DFT results

Hf-Os-Ir-Al compound HfOsIrAl [F-43m]
functional: DFT (r2SCAN)
V/N: 15.3 Å³/atom

Nb-Ag compound Nb5Ag [Cmmm]
functional: MACE-MPA-0 (machine-learned potential)
V/N: 18.1 Å³/atom

CuAl2-type Ta2Ni, +1% isotropic strain within the (100) plane
functional: DFT (PBEsol)
V/N: 15.4 Å³/atom
expt.: unstrained Ta2Ni (I4/mcm): volume 15.55 Å³/atom (diffraction)

WNbZrSnS8 [P-1]
functional: GFN1-xTB (tight binding)
V/N: 19.5 Å³/atom